DFT results

calcium oxide CaO$_2$ (Cmcm, no. 63) by r²SCAN (remark: without LO-TO splitting) -> highest phonon wavenumber at q = 0 (without LO–TO splitting) 886 1/cm
ZnMg3SeTe2S (Pm) by r2SCAN+D4 -> computed energy gap 2.11 eV
Pb$_3$SnSe$_2$S$_2$ (C2/m, no. 12) by DFT-LDA -> volume 25.8 Å^3/atom
chalcopyrite AgGaSe$_2$, +2.4% uniaxial strain along [110] by GGA-PBEsol (remark: without LO-TO splitting) -> highest phonon wavenumber at q = 0 (without LO–TO splitting) 238 1/cm [expt.: unstrained AgGaSe2 (I-42d): highest zone-centre phonon = 252.1 cm⁻¹ (polarised infrared spectroscopy)]
Ti4IrCu (P4/mmm) by r²SCAN -> lowest zone-center optical phonon frequency (negative if imaginary) 97.69 1/cm
magnesium cadmium zinc sulfide MgCdZnS$_3$ (R3m, no. 160) by optB88-vdW -> orientationally averaged effective hole mass (harmonic average) 0.485 m0
Mg-Y-Ag-Au compound MgYAgAu (I4/mmm, no. 139) by DFT-LDA -> volume 19.3 Å^3/atom
strontium aluminum carbide SrAl$_2$C$_2$ (P-3m1, no. 164) by r²SCAN -> length of lattice vector a 3.519 Å, unit cell dimension c 6.584 Å, ρ$_{calc}$ 3.895 g/cm3, average nearest-neighbor distance 2.237 Å
Cs$_2$SeI$_4$ (I4/mmm, no. 139) by DFT-LDA (remark: without LO-TO splitting) -> highest phonon wavenumber at q = 0 (without LO–TO splitting) 156 1/cm
zirconium niobium carbide Zr$_3$Nb$_3$C$_4$ (C2, no. 5) by AM05 -> near-Fermi-level density of states (DOS, window half-width ≈ 0.2 eV) 0.609 states/eV per atom
ZrTaMo2Ge2 (P4mm) by r2SCAN-L -> near-Fermi-level density of states (DOS, window half-width ≈ 0.2 eV) 0.722 states/eV per atom
MgLi$_2$SiSe$_4$ (Pmn2$_1$, no. 31) by HSE (remark: doubtful) -> orientationally averaged effective hole mass (harmonic average) 0.913 m0